Computed values

Crystal, Symmetry, Theory, Result, lab value
CsCl-type TlCl, -, HSEsol, G_iso 11.5 GPa; Young's modulus (isotropic average) 30.5 GPa; isotropic Poisson's ratio 0.327; elastic stiffness c11 48.0 GPa; elastic stiffness c12 20.1 GPa; elastic stiffness c13 20.1 GPa, "shear modulus = 9 GPa, Young's modulus = 24 GPa, Poisson's ratio = 0.33, C11 = 40.3 GPa (cubic, single crystal, 298 K), C12 = 15.5 GPa (cubic, single crystal, 298 K)"
cubic BAs, F-43m, r2SCAN, G_iso 136 GPa; Young's modulus (isotropic average) 309 GPa; isotropic Poisson's ratio 0.132; elastic stiffness c11 287 GPa; elastic stiffness c12 65.8 GPa; elastic stiffness c13 65.8 GPa, "shear modulus = 128 GPa (cubic), Young's modulus = 388 GPa (cubic, single crystal), Poisson's ratio = 0.22 (cubic), C11 = 285 GPa (zinc blende, single crystal, surface acoustic waves and picosecond ultrasonics), C12 = 79.5 GPa (zinc blende, single crystal, from C11 and literature bulk modulus)"
LaRu4P12, Im-3, PBE, G_iso 100 GPa; Young's modulus (isotropic average) 249 GPa; isotropic Poisson's ratio 0.246; elastic stiffness c11 291 GPa; elastic stiffness c12 99.3 GPa; elastic stiffness c13 99.3 GPa, -
α-AgGaO2, -, BLYP, G_iso 46.8 GPa; Young's modulus (isotropic average) 125 GPa; isotropic Poisson's ratio 0.331; elastic stiffness c11 199 GPa; elastic stiffness c12 77.5 GPa; elastic stiffness c13 57.5 GPa, -
ceria (CeO2), Fm-3m, PBEsol, G_iso 80.1 GPa; Young's modulus (isotropic average) 211 GPa; isotropic Poisson's ratio 0.317; elastic stiffness c11 358 GPa; elastic stiffness c12 109 GPa; elastic stiffness c13 109 GPa, "shear modulus = 82.7 GPa (cubic fluorite, ceramic, ultrasonic shear sound speed and XRD density), Young's modulus = 200 GPa (ceramic, 297 K), Poisson's ratio = 0.3 (fluorite, 298 K), C11 = 403 GPa (fluorite, single crystal, 298 K), C12 = 105 GPa (Brillouin scattering)"
alpha-Zr, "P63/mmc, no. 194", r2SCAN, G_iso 41.1 GPa; Young's modulus (isotropic average) 108 GPa; isotropic Poisson's ratio 0.311; elastic stiffness c11 154 GPa; elastic stiffness c12 63.4 GPa; elastic stiffness c13 63.6 GPa, "shear modulus = 34.1 GPa (hcp), Young's modulus = 96 GPa (hcp), Poisson's ratio = 0.33 (α, hcp, polycrystal), C11 = 144 GPa (hexagonal, single crystal, 298 K), C12 = 72.8 GPa (hcp, single crystal, 298 K), C13 = 65.3 GPa (single crystal, 298 K)"
rutile GeO2, -, B3LYP, G_iso 142 GPa; Young's modulus (isotropic average) 352 GPa; isotropic Poisson's ratio 0.244; elastic stiffness c11 301 GPa; elastic stiffness c12 153 GPa; elastic stiffness c13 168 GPa, "shear modulus = 150 GPa (tetragonal, isotropic average), Young's modulus = 378 GPa (tetragonal), Poisson's ratio = 0.26 (tetragonal), C11 = 337.2 GPa (single crystal, ultrasonics), C12 = 188.2 GPa (rutile structure, 298 K), C13 = 187.4 GPa (rutile structure, 298 K)"
Y-123 (Ba2YCu3O7), -, PBEsol, G_iso 62.6 GPa; Young's modulus (isotropic average) 162 GPa; isotropic Poisson's ratio 0.295; elastic stiffness c11 235 GPa; elastic stiffness c12 132 GPa; elastic stiffness c13 75.5 GPa, "shear modulus = 38.5 GPa (291 K, bulk YBCO with microcracks), Young's modulus = 182 GPa (orthorhombic, 300 K, self-flux grown, AFM force spectroscopy), Poisson's ratio = 0.163 (4.2% porosity, nominal oxygen content)"
orthorhombic ZnSb, Pbca, r²SCAN+D3, G_iso 36.3 GPa; Young's modulus (isotropic average) 90.4 GPa; isotropic Poisson's ratio 0.244; elastic stiffness c11 106 GPa; elastic stiffness c12 34.6 GPa; elastic stiffness c13 35.0 GPa, "shear modulus = 32.16 GPa (single crystal, 300 K, Hill average of ultrasonic elastic constants), Young's modulus = 80.6 GPa (single crystal, 300 K, Hill average of ultrasonic elastic constants), Poisson's ratio = 0.253 (single crystal, 300 K, Hill average of ultrasonic elastic constants)"
β-FeB, -, r²SCAN+D4, G_iso 169 GPa; Young's modulus (isotropic average) 412 GPa; isotropic Poisson's ratio 0.217; elastic stiffness c11 365 GPa; elastic stiffness c12 179 GPa; elastic stiffness c13 127 GPa, "Young's modulus = 343 GPa (298 K), Poisson's ratio = 0.15"
rock salt SrO, -, LDA, G_iso 64.1 GPa; Young's modulus (isotropic average) 160 GPa; isotropic Poisson's ratio 0.245; elastic stiffness c11 209 GPa; elastic stiffness c12 52.2 GPa; elastic stiffness c13 52.2 GPa, "shear modulus = 59 GPa (cubic, 293 K, polycrystal average from single-crystal data), Young's modulus = 143 GPa (cubic, polycrystal, 293 K, isotropic average from single-crystal data), Poisson's ratio = 0.21 (cubic, 293 K, polycrystal average from single-crystal data), C11 = 160.1 GPa (rock salt, single crystal), C12 = 46 GPa (rocksalt)"
hcp Gd, -, HSE06, G_iso 28.0 GPa; Young's modulus (isotropic average) 67.6 GPa; isotropic Poisson's ratio 0.206; elastic stiffness c11 78.5 GPa; elastic stiffness c12 24.2 GPa; elastic stiffness c13 14.6 GPa, "shear modulus = 22.4 GPa, Young's modulus = 55.8 GPa (α, close-packed hexagonal, 300 K), Poisson's ratio = 0.259 (hcp, 300 K), C11 = 67.8 GPa (single crystal), C12 = 25.6 GPa (hexagonal, single crystal, 298 K), C13 = 20.7 GPa (hexagonal, single crystal, 298 K)"
ruthenium oxide (RuO2), "Pa-3, no. 205", BEEF-vdW, G_iso 143 GPa; Young's modulus (isotropic average) 363 GPa; isotropic Poisson's ratio 0.270; elastic stiffness c11 438 GPa; elastic stiffness c12 176 GPa; elastic stiffness c13 176 GPa, -
corundum-type Cr2O3, -, vdW-DF-cx, G_iso 97.7 GPa; Young's modulus (isotropic average) 255 GPa; isotropic Poisson's ratio 0.304; elastic stiffness c11 307 GPa; elastic stiffness c12 136 GPa; elastic stiffness c13 185 GPa, "shear modulus = 123.2 GPa (eskolaite, single crystal, 298 K, isotropic average), Young's modulus = 276 GPa (probably elevated), Poisson's ratio = 0.266 (isotropic average of measured elastic constants), C11 = 374 GPa (eskolaite, 298 K), C12 = 148 GPa (single crystal), C13 = 175 GPa (eskolaite, 298 K)"
smithsonite (ZnCO3), R-3c, PBEsol, G_iso 54.7 GPa; Young's modulus (isotropic average) 144 GPa; isotropic Poisson's ratio 0.317; elastic stiffness c11 257 GPa; elastic stiffness c12 117 GPa; elastic stiffness c13 81.6 GPa, -
BeTe, F-43m, r²SCAN+D3, G_iso 43.8 GPa; Young's modulus (isotropic average) 106 GPa; isotropic Poisson's ratio 0.211; elastic stiffness c11 104 GPa; elastic stiffness c12 39.9 GPa; elastic stiffness c13 39.9 GPa, "BeTe (F-43m): C11 = 89 GPa (film, Raman frequencies of folded acoustic phonons)"
zinc-blende GaP, F-43m, r2SCAN, G_iso 57.8 GPa; isotropic Poisson's ratio 0.228; elastic stiffness c11 141 GPa; elastic stiffness c12 60.0 GPa; elastic stiffness c13 60.0 GPa; elastic stiffness c33 141 GPa, "shear modulus = 56.5 GPa, Poisson's ratio = 0.31 (single crystal), C11 = 143.6 GPa (single crystal, Brillouin scattering), C12 = 62.03 GPa"
cadmium antimonide (CdSb), "Pbca, no. 61", revPBE, G_iso 16.6 GPa; Young's modulus (isotropic average) 43.0 GPa; isotropic Poisson's ratio 0.294; elastic stiffness c11 50.1 GPa; elastic stiffness c12 26.8 GPa; elastic stiffness c13 22.1 GPa, -
intermetallic TmZn, "Pm-3m, no. 221", revTPSS, G_iso 39.5 GPa; Young's modulus (isotropic average) 100 GPa; isotropic Poisson's ratio 0.268; elastic stiffness c11 104 GPa; elastic stiffness c12 56.3 GPa; elastic stiffness c13 56.3 GPa, "shear modulus = 38.1 GPa (single crystal, 300 K, Hill average of measured single-crystal elastic constants), Young's modulus = 97 GPa (single crystal, 300 K, Hill average of measured single-crystal elastic constants), Poisson's ratio = 0.27 (single crystal, 300 K, Hill average of measured single-crystal elastic constants), C11 = 103.03 GPa (300 K), C12 = 55.2 GPa (at 300 K)"
jadarite (NaLiHSiB3O8), -, MS2, G_iso 37.9 GPa; Young's modulus (isotropic average) 93.4 GPa; isotropic Poisson's ratio 0.232; elastic stiffness c11 126 GPa; elastic stiffness c12 30.0 GPa; elastic stiffness c13 11.3 GPa, -
alpha-Cr, -, HSE06, G_iso 100 GPa; Young's modulus (isotropic average) 219 GPa; isotropic Poisson's ratio 0.0897; elastic stiffness c11 225 GPa; elastic stiffness c12 21.0 GPa; elastic stiffness c13 21.0 GPa, "shear modulus = 115 GPa (bcc, polycrystal), Young's modulus = 289 GPa (293 K), Poisson's ratio = 0.21 (bcc), C11 = 350 GPa (single crystal, 293 K), C12 = 66 GPa (single crystal)"
dhcp La, P63/mmc, RPBE, G_iso 14.5 GPa; Young's modulus (isotropic average) 36.0 GPa; isotropic Poisson's ratio 0.243; elastic stiffness c11 44.1 GPa; elastic stiffness c12 16.1 GPa; elastic stiffness c13 10.6 GPa, "shear modulus = 14.9 GPa (dhcp), Young's modulus = 38.4 GPa (low reliability), Poisson's ratio = 0.28 (α, dhcp)"
Mg3Al2Si3O12, "Ia-3d, no. 230", BEEF-vdW, G_iso 89.1 GPa; Young's modulus (isotropic average) 225 GPa; isotropic Poisson's ratio 0.265; elastic stiffness c11 277 GPa; elastic stiffness c12 102 GPa; elastic stiffness c13 102 GPa, "shear modulus = 92 GPa (295 K, Voigt-Reuss-Hill average of measured elastic constants), Poisson's ratio = 0.274 (295 K, Voigt-Reuss-Hill average of measured elastic constants), C11 = 296.2 GPa (garnet, Brillouin scattering), C12 = 111.1 GPa (single crystal, Brillouin spectroscopy)"
zircon-type YCrO4, -, r²SCANh, G_iso 51.8 GPa; Young's modulus (isotropic average) 138 GPa; isotropic Poisson's ratio 0.336; elastic stiffness c11 235 GPa; elastic stiffness c12 61.6 GPa; elastic stiffness c13 91.6 GPa, -